Calculated properties

[r²SCAN] Hf3ZrB6 (space group Amm2), (001) surface: surface formation energy = 2.25 J/m²
[r2SCAN+U] perovskite iron titanium trioxide: volume per atom = 10.1 Å³ per atom [experiment: FeTiO3 (R-3): volume 10.53 Å³/atom (diffraction)]
[HSE06, with r2SCAN's spin-orbit correction] SnGeSeS (space group P2_1/m), wavelength: 670, thickness: 2500, diameter: 30, bias: 5, gap: HSE06, bands: semilocal: calculated bandgap of the photodiode absorber = 1.27 eV
[r²SCAN] pyrochlore scandium pyrosilicate, (110) surface plane (remark: may be polar): surface formation energy = 1.87 J/m²